Computed values

[r²SCAN] YO (space group Fm-3m): net magnetic moment μ = 0.0 μ_B/atom
[r²SCAN] Pt3S2 (space group R32, No. 155): enthalpy of formation = 0.0 eV per atom
[HSE06+D3] In2TiF6 (space group P-3m1, No. 164): HSE06 maximum zone-center phonon frequency without the non-analytical term correction = 629 cm-1
[r²SCAN] TaPt (space group Pmma): shear modulus = 113 GPa, elastic modulus = 297 GPa
[r²SCAN] V12CrSi3 (space group Pmmm, No. 47): cell volume per atom = 13 Å³/atom
[r2SCAN+rVV10] GeBr2F2 (space group C2/c, No. 15): calculated bandgap energy = 4.0 eV
[r2SCAN+rVV10] MgCu2 (space group Cmcm, No. 63): compression modulus = 98 GPa; vs expt.: MgCu2 (Fd-3m): bulk modulus 88 GPa (single crystal, 300 K, adiabatic, from single-crystal elastic constants)
[HSE06] CaY2O4 (space group Fd-3m, No. 227): calculated minimum vertical gap between the valence and conduction bands = 5.93 eV, calculated energy gap including spin-orbit interaction = 5.81 eV
[r2SCAN+rVV10] CaCdZn2Se4 (space group I-42m, No. 121), (001) face: surface energy γ = 0.6 J m-2
[r2SCAN+rVV10] GaSbTe (space group Pnma), (001) surface: surface energy γ = 0.4 J m-2
[r²SCAN] K2Dy(CO3)(PO4) (space group P21/m): compression modulus = 39 GPa
[r2SCAN+rVV10] MgGa2SnAs4 (space group I-42m, No. 121): compression modulus = 64 GPa
[r2SCAN+rVV10] Pt4Si (space group P4/nmm, No. 129), (113) face: electron work function = 5.6 eV
[r²SCAN] calcium scandate (space group Cmce, No. 64), (111) face (remark: may be polar): surface energy γ = 1.0 J m-2
[r2SCAN+rVV10] B2 FeCo (space group Pm-3m): net magnetic moment μ = 2.4 μ_B/atom; vs expt.: saturation moment per atom 2.35 μB (CsCl type (B2), atomically ordered)
[HSE06 with spin-orbit coupling where it matters, at 300 K] Ag2TcCl6 (space group R-3, No. 148) (remark: without spin-orbit coupling): m*_DOS,e (HSE06) = 4.89 m₀
[r²SCAN] Cs2SiS3 (space group C2/m, No. 12): net magnetic moment μ = 0.0 μ_B/atom
[r2SCAN+rVV10] CaRhAs2 (space group Pnma, No. 62), (301) face: surface energy γ = 1.0 J m-2
[r²SCAN] LiYPdGe2 (space group I-4m2, No. 119), (110) face: surface energy γ = 1.2 J m-2
[Boltzmann equation in r2SCAN] CuHgInTe3 (space group Cm, No. 8) (remark: without scattering by electrons): ratio of maximum to minimum directional lattice thermal conductivity at 300 K from the Boltzmann transport equation with the r2SCAN functional = 1.41, smallest principal value of the lattice thermal conductivity tensor at 300 K from the Boltzmann transport equation with r²SCAN = 1.38 W/(m K), mean phonon thermal conductivity at 300 K calculated with the r2SCAN functional = 1.66 W/(m K)
[r²SCAN] praseodymium monosilicide (space group Pnma, No. 62) (remark: 4f moments left out): net magnetic moment μ = 0.0 μ_B/atom; vs expt.: saturation moment per atom 1.44 μB (FeB-type orthorhombic, single crystal, 2 K, isothermal magnetisation)
[HSE06] Ba3NF3 (space group Pm-3m, No. 221): calculated minimum vertical gap between the valence and conduction bands = 1.62 eV, calculated energy gap including spin-orbit interaction = 1.57 eV
[r²SCAN] tetragonal strontium disilicide: mean linear thermal expansion coefficient at 300 K within the full quasi-harmonic approximation (r2SCAN) = 17.5 ppm/K, fraction of the positive contribution to thermal expansion canceled by modes with negative Grüneisen parameters at 300 K (r2SCAN) = 0.00 %
[Boltzmann equation in r2SCAN, with Ca's mass set to 87.6] Ca2Hf7O16 (space group R-3, No. 148), temperature: 300, mass of: Ca, mass: 87.6: relative coherence contribution to the lattice thermal conductivity at 300 K (BTE, r2SCAN, one element's mass changed) = 14.07 %, four-phonon contribution to the total scattering rate of heat-carrying phonons at 300 K with one element's mass modified (BTE, r2SCAN) = 5.3 %, phonon MFP at 50% κ_L accumulation at 300 K from the r2SCAN BTE with the atomic mass of one element modified = 37.9 nm, BTE-calculated LTC along the a axis at 300 K using r2SCAN with one element assigned a different mass = 4.63 W/(m K), phonon thermal conductivity along the b axis at T = 300 K from r²SCAN Boltzmann transport calculations with the mass of one atomic species modified = 4.63 W/(m K), κ_L along c at 300 K (r2SCAN BTE, mass of one atomic species changed) = 4.69 W/(m K)